DFT results

* behierite (BTaO₄), Cd atom occupying a B lattice site, 1 in every 6 substituted: GGA-PBE (remark: doubtful: a missing or small moment may come from starting with too little spin, or none) net spin moment of the cell 0.000 μB, largest spin moment on one atom 0.000 μB
* tungsten molybdenum sulfide (WMo₂S₆) (Cm), isolated sheet, layer count 2: DFT-LDA (remark: doubtful) ionization energy 5.61 eV
* NaBiSSe (R3m), (11-20) slab, 6.2 Å thick layer: HSE06@PBE electron affinity 3.79 eV
* Ba4Zr3TiO12 (Im-3m): GGA-PBEsol energy of mixing from BaTiO3 and BaZrO3 in the Pm-3m structure 7.968 meV/atom
* ThCr2Si2-type YIr₂Si₂, neutral N in an interstitial position, 25-atom supercell, referenced to the pure elements: r2SCAN+rVV10 defect formation energy -0.46 eV
* indium vanadium carbide (InVC₂) (R3m), (11-20) slab, 6.8 Å thick layer: GGA-PBEsol mean distance to the nearest neighbour 1.914 Å, distance between the film's outermost nuclei 5.497 Å, shortest distance between two atoms 1.785 Å
* AuCu3-type LaPb₃: r²SCAN volume 30.2 Å³/atom; vs experiment: volume = 29.52 Å³/atom (diffraction)
* molybdomenite (PbSeO₃), isolated sheet, layer count 2: r2SCAN+rVV10 (remark: doubtful) hole mass (harmonic mean over directions) 2.862 m_e